| Formula | Space group | System | Method | Remark | Result | experiment |
|---|---|---|---|---|---|---|
| ScHfAl | Cmmm | - | r²SCAN | - | G 41 GPa; elastic modulus (E) 106 GPa | - |
| NiAs-type IrSn | P63/mmc | - | r²SCAN | - | net magnetic moment μ 0.00 μB/atom | - |
| rhombohedral Ga3Ge4Ni4 | R-3 | hydrogen in an interstitial position | r²SCAN | - | M_tot(host cell + one H atom) − M_tot(host cell) 0.00 μ_B | - |
| tetragonal MnO5Tc | I-4 | - | r²SCAN | the magnetic order is undecided | net magnetic moment μ 0.57 μB/atom | - |
| orthorhombic Ag15Ba16HPSb15 | Amm2 | - | HSEsol | - | E_f -0.90 eV/atom | - |
| orthorhombic Co4CsCu3Ge2O12 | Amm2 | - | r2SCAN+U | - | G 40 GPa; elastic modulus (E) 106 GPa | - |
| rhombohedral B3GdO6 | R3 | - | r²SCAN | the magnetic order is undecided | highest magnetic moment on any atom 6.92 μ_B; magnetization 0.99 T; energy advantage of parallel spin alignment over the best alternative arrangement 0.0 meV per magnetic atom | - |
| tetragonal Ca10FeMo9O40 | I-4 | - | r2SCAN+U | - | mean atomic volume 12.9 Å3/atom | - |
| hexagonal B2CaFe3 | P6/mmm | - | r²SCAN | - | ρ_calc 5.37 g/cm3; energy relative to competing phases 99 meV/atom; crystal binding energy relative to isolated atoms 4.88 eV/atom; D(EF) 0.02 per eV per atom | - |
| hexagonal Be2LaPt3 | P6/mmm | - | r²SCAN | - | energy relative to competing phases -39 meV/atom; D(EF) 0.30 per eV per atom | - |
| orthorhombic Al3O6V | Pna2_1 | - | r2SCAN+U | - | G 106 GPa; elastic modulus (E) 273 GPa | - |
| triclinic AlGaNdO6Y | P-1 | - | r²SCAN | - | bulk modulus B0 198 GPa | - |
| rhombohedral Ga2Mo3O12 (01-12) | R-3 | on: cation | r²SCAN | - | cation-site H2O adsorption energy -1.14 eV | - |
| Nb4Ge3 | I-43d | (611) surface | PBEsol | - | surface energy per unit area 1.96 J m⁻² | - |
| trigonal CsSbSe2 | P-3m1 | - | r²SCAN | - | mean atomic volume 45.6 Å3/atom | CsSbSe2 (P21/c): volume 35.65 Å³/atom (diffraction) |
| rhombohedral BN | R3m | - | r2SCAN+rVV10 | - | minimum energy separation to the next conduction band for states near the CBM 0.62 eV; effective electron mass mn* in the direction of lowest mass 0.44 m0; largest principal value of the conduction-band effective mass tensor 0.71 m0; abs(Ec↑ − Ec↓) 0.00 eV; interband spacing to the next-higher band at the electron band edge 0.77 eV; minimum energy spacing between the highest and second-highest valence bands near the band edge 0.00 eV | - |